Calculated properties

formula & space group & case & theory & volume [Å³ per atom] & lab value \\
\hline
face-centered cubic silver & - & - & GGA-PBEsol & 17 & volume = 16.87 Å³/atom (diffraction) \\
HgZnSeTe & R3m & - & Stillinger-Weber (force field) & 28 & - \\
rocksalt cesium fluoride & Fm$\bar{3}$m, #225 & -1% isotropic strain within the (001) plane & GGA-PBEsol & 26 & unstrained CsF (Fm-3m): volume = 27.11 Å³/atom (diffraction) \\
tetragonal lutetium nickel germanide LuNi$_2$Ge$_2$ & I4/mmm, #139 & - & GGA-PBEsol & 15 & - \\